{"formula": "GaBiSe2", "sg": "R-3m", "xc": "DFT-LDA", "mean atomic volume [Å3/atom]": 25.2}
{"formula": "NbNiSi3", "sg": "Cmmm", "case": "+1.6% uniaxial strain along [001]", "xc": "HSE06 hybrid DFT", "mean atomic volume [Å3/atom]": 14.2}
{"formula": "Cs2SrSnGeSe4", "sg": "Cm", "xc": "SevenNet-0 (machine-learned potential)", "mean atomic volume [Å3/atom]": 35.8}
{"formula": "GeH3BCl5NSi", "sg": "P21/m", "case": "at 1 GPa", "xc": "rVV10", "mean atomic volume [Å3/atom]": 18.2}
{"formula": "NiAg3", "sg": "P63/mmc", "xc": "vdW-DF2", "mean atomic volume [Å3/atom]": 17.9}
{"formula": "rhombohedral barium bismuth oxide", "case": "-2% [0001] uniaxial strain", "xc": "r2SCAN meta-GGA", "mean atomic volume [Å3/atom]": 16.5, "measured": "unstrained BaBiO3 (R-3): volume 16.58 Å³/atom (diffraction)"}
{"formula": "AlN (aluminium nitride)", "sg": "Fm-3m", "case": "-2% [110] uniaxial strain", "xc": "SCAN+rVV10", "mean atomic volume [Å3/atom]": 8.0, "measured": "unstrained AlN (P63mc): volume 10.43 Å³/atom (diffraction)"}
{"formula": "Co3Ni5Sn4", "sg": "P3m1", "xc": "SevenNet-l3i5 (machine-learned potential)", "mean atomic volume [Å3/atom]": 13.9}
{"formula": "Sc4N2Te3", "sg": "Pnma", "case": "-1.5% [100] uniaxial strain", "xc": "DFT (PBEsol)", "mean atomic volume [Å3/atom]": 21.8}
{"formula": "La3AuGa5", "sg": "P-62m", "xc": "r2SCAN meta-GGA", "mean atomic volume [Å3/atom]": 23.3}
{"formula": "CdAlCl5", "sg": "Immm", "xc": "DFT (PBEsol)", "mean atomic volume [Å3/atom]": 24.4}
{"formula": "HgCu7", "sg": "Fm-3m", "xc": "MACE-MPA-0 (machine-learned potential)", "mean atomic volume [Å3/atom]": 13.2}
{"formula": "NaInAsH", "sg": "P63mc", "xc": "HSE06 hybrid DFT", "mean atomic volume [Å3/atom]": 21.5}
{"formula": "CrTi5ZrN7", "sg": "R3m", "xc": "r2SCAN meta-GGA", "mean atomic volume [Å3/atom]": 9.8}
{"formula": "ZrMoSn2S8", "sg": "C2/m", "case": "-1.2% [100] uniaxial strain", "xc": "r2SCAN meta-GGA", "mean atomic volume [Å3/atom]": 23.1}
{"formula": "ordered GeS0.25Te0.75", "sg": "R3m", "xc": "DFT (PBEsol)", "mean atomic volume [Å3/atom]": 25.0}
{"formula": "Pt4PdNi", "sg": "Cmmm", "xc": "EAM (force field)", "mean atomic volume [Å3/atom]": 14.6}
{"formula": "ZrTeFI", "sg": "R3m", "case": "R3m atomic arrangement with 40% mixed pairs", "xc": "rVV10", "mean atomic volume [Å3/atom]": 25.7}
{"formula": "Rb2AgP", "sg": "Cmcm", "xc": "PET-OMAD-S (machine-learned potential)", "mean atomic volume [Å3/atom]": 30.1}
{"formula": "AgBGeS4", "sg": "I-4", "xc": "HSE06 hybrid DFT", "mean atomic volume [Å3/atom]": 20.0}
{"formula": "MgCdSeTe", "sg": "R3m", "case": "-2% biaxial strain parallel to (10-10)", "xc": "r2SCAN meta-GGA", "mean atomic volume [Å3/atom]": 30.1}
{"formula": "NbSi", "sg": "Cmmm", "xc": "DFT (PBEsol)", "mean atomic volume [Å3/atom]": 15.4}
{"formula": "AgCu", "sg": "R-3m", "case": "-0.75% [0001] uniaxial strain", "xc": "vdW-DF-cx", "mean atomic volume [Å3/atom]": 14.3}
{"formula": "TiIr3SiGe", "sg": "P-6m2", "xc": "r2SCAN meta-GGA", "mean atomic volume [Å3/atom]": 14.4}
{"formula": "Cs6TeSO8F2", "sg": "F-43m", "case": "+3% biaxial strain parallel to (111)", "xc": "HSE06 hybrid DFT", "mean atomic volume [Å3/atom]": 26.2}
{"formula": "Ca2InSbO6", "sg": "R3", "xc": "r2SCAN meta-GGA", "mean atomic volume [Å3/atom]": 12.8}
{"formula": "TiZrTaSe6", "sg": "P3m1", "case": "-1.5% biaxial strain parallel to (0001)", "xc": "r2SCAN+rVV10", "mean atomic volume [Å3/atom]": 22.7}
{"formula": "CoNi2Cu3Sn6", "sg": "P3m1", "xc": "MACE-MPA-0 (machine-learned potential)", "mean atomic volume [Å3/atom]": 18.3}
{"formula": "Ti6ZnBi2", "sg": "P-62m", "xc": "SOGGA11", "mean atomic volume [Å3/atom]": 19.7}
{"formula": "In4N2AsSb", "sg": "P-4m2", "case": "+0.5% [100] uniaxial strain", "xc": "DFT (PBEsol)", "mean atomic volume [Å3/atom]": 22.4}
{"formula": "Mg5Pd4Ni", "sg": "P4/mmm", "xc": "MACE-MPA-0 (machine-learned potential)", "remark": "doubtful: it relaxed to a cell whose proportions differ from the given one's by over 8%", "mean atomic volume [Å3/atom]": 15.7}
{"formula": "TaTiCo6", "sg": "Pmm2", "xc": "r2SCAN meta-GGA", "remark": "doubtful", "mean atomic volume [Å3/atom]": 12.1}